DFT results

compound	space group	system	experiment	functional	result
In3AlGaAs5	Cm	-	-	MACE-MPA-0 (machine-learned potential)	volume 27.1 Å³/atom
SnSe2	-	sheet, same cell size and shape as SnS2	-	r²SCAN	ionization energy 5.89 eV
GeSe	-	sheet	-	GGA-PBEsol	mean 2D Young's modulus 46.97 N/m
NiFe7B4	Cmm2	-	-	GGA-PBEsol	E_form -0.36 eV/atom
ScN	P63mc	same cell size and shape as GaN	ScN (Fm-3m): electronic permittivity 8.3 (film, spectroscopic ellipsometry); unstrained ScN (Fm-3m): refractive index 2.46	GGA-PBE	lowest optical phonon frequency at Γ (imaginary shown as negative) 129.9 1/cm; mean high-frequency relative permittivity 6.724; orientationally averaged refractive index in the long-wavelength limit 2.593; n_e − n_o 0.054
cubic PbHfO3	-	starting from the Pm-3m structure	-	GGA-PBEsol	E_form -2.63 eV/atom
Ti4Pt3NiGe4	R3m	-	-	r²SCAN	volume 16.9 Å³/atom
W3MoC4	Imm2	uniaxial [100] strain of +0.75%	-	optB88-vdW	N(E) within ~0.2 eV of E_F 0.160 states/eV per atom